Calculated properties

We ran PET-OMat-S (machine-learned potential) on Mn2FeNi3 [Pmmm] and found that its cell volume per atom is 12 A^3/atom.

We ran DFT-PBE on a sheet of TaSnSe4 and found that its DOS near EF (about ±0.2 eV) is 0.441 states/eV per atom.

We ran DFT-PBEsol on ZnMgFeH₆ [F4̄3m] and found that its modulus of rigidity (Hill average) is 49.73 GPa, its Hill Young's modulus EH is 127.1 GPa, its elastic stiffness constant C11 is 164.8 GPa, its elastic stiffness constant C12 is 60.97 GPa and its elastic stiffness constant C44 is 48.31 GPa.

We ran TPSS on Ta [Im-3m] (+1.5% biaxial strain in the (110) plane) and found that its DOS near EF (about ±0.2 eV) is 1.369 states/eV per atom, its ⟨vF⟩ is 5.820 10⁵ m/s and its half-trace of the in-plane stress tensor (compression negative) is 4.155 GPa.

When ordered CdS₀.₅Te₀.₂₅Se₀.₂₅ [P1] is calculated with Stillinger-Weber (force field), the polycrystalline transverse sound velocity is 2.400 km/s and the Debye characteristic temperature from elastic data is 262.6 K.

When AgGaB4C4 [P2/m] is calculated with DFT-PBE, the cell volume per atom is 11 A^3/atom.

When ordered Hf₀.₇₅Zr₀.₂₅N [Cmmm] (+0.5% strain applied along the [001] axis) is calculated with PET-OMat-S (machine-learned potential), the energy relative to the unstrained structure is 0.281 meV/atom and the stress along the uniaxial loading direction (positive for tension) is 1.513 GPa.

When SnF₂Br₂ [Cmmm] (under biaxial strain of +2.4% in the (010) plane) is calculated with GLLB-SC, the effective mass of electrons is 0.48 m_0.

When Cu₄In₃Sn [Pmm2] (-1.2% strain applied along the [001] axis) is calculated with DFT (r2SCAN) (remark: doubtful), the energy relative to the unstrained structure is 0.913 meV/atom.

Measurements on unstrained BaSb2O6 (P-31m) find a = 5.304, c = 5.76 Å (294 K, diffraction). We ran DFT-PBE on barium antimonate (BaSb₂O₆) [P3̄1m] (under biaxial strain of -1.2% in the (0001) plane) and found that its cell parameter a is 5.326 Å, its c-axis lattice parameter is 5.903 Å, its volumetric mass density is 5.461 g/cm3, its average nearest-neighbor distance ⟨dNN⟩ is 2.095 Å, its d_min(Ba–first shell) is 2.722 Å and its longest Ba bond length in the first coordination shell is 2.722 Å.

When In2AlGaN3As [Cm] is calculated with DFT-PBEsol (remark: without LO-TO splitting), the ω_max(Γ) is 643 cm⁻¹.

When a freestanding sheet of ordered NbMoS₂.₅Se₁.₅ is calculated with revPBE, the DOS near EF (about ±0.2 eV) is 0.566 states/eV per atom.

We ran DFT (LDA) on Si4GeC3 [P-43m] and found that its formation enthalpy is 0.2 eV/atom.

We ran HSE06@PBE on MgZn₅O₆ [P3m1] (+2% [11̄00] uniaxial strain, lateral dimensions fixed) and found that its computed VBM–CBM gap is 2.7 eV.

When distrontium cuprate (Sr₂CuO₃) [Immm] (under biaxial strain of +0.5% in the (001) plane) is calculated with DFT-PBEsol, the longest Sr bond length in the first coordination shell is 2.639 Å and the strain perpendicular to the (001) plane is -0.303 %.

When GeSnPCl [R3m] is calculated with revTPSS, the DOS near EF (about ±0.2 eV) is 0.100 states/eV per atom.

When Mn₃Cu₃ZnAl₅ [P4mm] is calculated with DFT-PBEsol, the cell parameter a is 2.775 Å, the c-axis lattice parameter is 19.80 Å, the volumetric mass density is 6.053 g/cm3 and the average nearest-neighbor distance ⟨dNN⟩ is 2.555 Å.

We ran mBJ on SrPb₂Zr₃O₉ [Amm2] and found that its effective mass of electrons is 0.76 m_0.

When Cs₃ZnCl₅ [I4/mcm] (+3% strain applied along the [110] axis) is calculated with DFT-PBEsol (remark: doubtful), the hole effective mass (harmonic mean over directions) is 2.181 m_0.

When MnZnPBr [R3m] is calculated with rev-vdW-DF2, the cell volume per atom is 20 A^3/atom.

When Cu₅AgSn₂ [Pmm2] (fixed Cu₅NiSn₂ cell) is calculated with DFT-PBE, the N(EF) is 0.272 states/eV per atom.

In experiments on unstrained HfSiO4 (I41/amd), the volume is 10.73 Å³/atom (diffraction). When hafnium orthosilicate (HfSiO₄) [I4̄m2] (under biaxial strain of -1.5% in the (001) plane) is calculated with DFT (LDA), the cell volume per atom is 11 A^3/atom.

When tin tetrafluoride (SnF₄) [I4/mmm] (under biaxial strain of +1.6% in the (001) plane) is calculated with rev-vdW-DF2 (remark: doubtful), the hole effective mass (harmonic mean over directions) is 3.350 m_0.

We ran MACE-MPA-0 (machine-learned potential) on Fe₂CoNi₂ [R3̄m] (under biaxial strain of -0.75% in the (0001) plane) and found that its cell volume per atom is 11 A^3/atom.

When LaYAl₂O₆ [I4̄2m] (-0.8% strain applied along the [100] axis) is calculated with DFT-PBEsol, the hole effective mass (harmonic mean over directions) is 1.039 m_0, the energy relative to the unstrained structure is 0.647 meV/atom and the stress along the uniaxial loading direction (positive for tension) is -2.508 GPa.

When Ba₂BiTaO₆ [Pmm2] (+1% strain applied along the [001] axis) is calculated with DFT-PBE, the hole effective mass (harmonic mean over directions) is 1.135 m_0, the energy relative to the unstrained structure is 0.187 meV/atom and the stress along the uniaxial loading direction (positive for tension) is 0.337 GPa.

When SnSi7C8 [P3m1] is calculated with revPBE, the effective mass of electrons is 0.38 m_0.

When ordered Na₀.₅Li₀.₅NbO₃ [R3] (+1% strain applied along the [0001] axis) is calculated with DFT-PBEsol, the average transverse strain is -0.252 %.

When LaFeO3 [R-3c] is calculated with DFT-PBE (remark: doubtful: it includes the strain energy of another functional's geometry), the energy relative to the Pm3̄m phase is -18.20 meV/atom.

When willemite-II Si3N4 [I-43d] (-0.75% uniaxial strain along [111]) is calculated with GFN1-xTB (tight binding), the energy relative to the unstrained structure is 0.597 meV/atom and the stress along the uniaxial loading direction (positive for tension) is -2.464 GPa.

We ran DFT-PBE on PtPdAu₂ [P2/m] (+0.5% strain applied along the [001] axis) and found that its cell volume per atom is 17 A^3/atom.

We ran SevenNet-0+D3(BJ) (machine-learned potential) on KScZr₂O₆ [Amm2] and found that its lowest ω_opt(Γ) (< 0 if imaginary) is -68.67 cm⁻¹.